DFT results

compound & symmetry & system & theory & remark & result & observed \\
\hline
tetragonal KMgSb & P4/nmm & - & DFT-LDA & doubtful & average ε_∞ 7.800; directionally averaged long-wavelength refractive index 2.793 & - \\
monoclinic Ga₃Al₃N₅As & Cm & (010) plane strained biaxially by +2% & GGA-PBE & - & average volume per atom 13 Å^3/atom & - \\
SnWS2Se2 & P2/m & at 2 GPa & rev-vdW-DF2 & - & a 5.517 angstrom; cell parameter along the b axis 3.451 angstrom; c lattice constant 6.755 angstrom; density 6.787 g/cm3; average distance from each atom to its closest neighbor 2.499 angstrom; minimum first-shell distance around S 2.437 angstrom & - \\
ZrSnSe₄ & - & 2D slab, lattice fixed to that of ZrSnS₄ & AM05 & - & computed E_gap 0.0 eV & - \\
tetragonal HfWO₄ & P4/mmm & - & GGA-PBE & without LO-TO splitting & highest optical phonon frequency at Γ 631 cm-1 & - \\
monoclinic LaNbO₄ & P2/c & - & HSEsol & - & computed smallest direct gap 5.164 eV & LaNbO4 (monoclinic fergusonite, C2/c): band gap = 4.35 eV (powder, UV-vis diffuse reflectance) \\
orthorhombic CdHg₂Zn₂S₅ & Imm2 & (010) plane strained biaxially by +0.75% & mBJ & - & computed E_gap 1.9 eV & - \\
hexagonal close-packed K & - & - & GGA-PBE & - & computed E_gap 0.0 eV & K (bcc, Im-3m): band gap = 0 eV (a metal, no gap) \\
orthorhombic GaVS₄ & Cmmm & under an applied pressure of 3 GPa & GGA-PBEsol & - & a 7.767 angstrom; cell parameter along the b axis 8.137 angstrom; c lattice constant 3.357 angstrom; density 3.896 g/cm3; average distance from each atom to its closest neighbor 2.300 angstrom; minimum first-shell distance around Ga 2.310 angstrom & - \\
trigonal Ga₃AlN₃As & P3m1 & - & GGA-PBEsol & - & a 3.329 angstrom; c lattice constant 22.66 angstrom; density 5.390 g/cm3; average distance from each atom to its closest neighbor 1.993 angstrom & - \\
SiO2 & P6222 & +1% biaxial strain in the (11-20) plane & r²SCAN+D4 & - & average volume per atom 14 Å^3/atom & unstrained SiO2 (P6222): volume = 13.23 Å³/atom (diffraction) \\
Ga3Al2N5 & I-4m2 & - & PBE0 & - & computed smallest direct gap 4.282 eV & Al0.4Ga0.6N (alloy, wurtzite, P63mc): band gap = 4.22 eV (film, 295 K, optical transmission) \\